PBEsol run on In4Ga2As3Sb3 (space group Amm2, #38) finished: volume = 23.9 Å³/atom
SevenNet-0 (machine-learned potential) run on alpha-quartz GeO2 (space group P3_121, #152) finished: volume = 14.3 Å³/atom; vs expt.: volume 13.54 Å³/atom (298 K, diffraction)
PET-MAD-S 1.6 (machine-learned potential) run on Ag3Cu3Sn2 (space group Pm, #6), +2.4% biaxial strain in the (001) plane finished: volume = 16.7 Å³/atom
r2SCAN run on Hg2TeS (space group P4/mmm, #123) finished: volume = 25.0 Å³/atom
r2SCAN run on Pd finished: volume = 14.9 Å³/atom; vs expt.: volume 14.75 Å³/atom (diffraction)
PBEsol run on C15 ZrW2 finished: volume = 18.1 Å³/atom; vs expt.: volume 18.40 Å³/atom (diffraction)
MACE-MPA-0 (machine-learned potential) run on Lu2HgS4 (space group Fd-3m, #227) finished: volume = 25.0 Å³/atom
PET-OMat-S (machine-learned potential) run on orthorhombic ZnSb finished: volume = 25.2 Å³/atom; vs expt.: volume 24.41 Å³/atom (diffraction)
PBE run on CaMgF4 (space group P4/mmm) finished: volume = 12.2 Å³/atom
GFN1-xTB (tight binding) run on W3VS8 (space group Imm2, #44), -0.5% uniaxial strain along [100] finished: volume = 16.5 Å³/atom
PW91 run on LuPdZnAl (space group F-43m, #216) finished: volume = 17.4 Å³/atom
PET-OMAD-S (machine-learned potential) run on Li6In5Al (space group P3m1, #156) finished: volume = 18.7 Å³/atom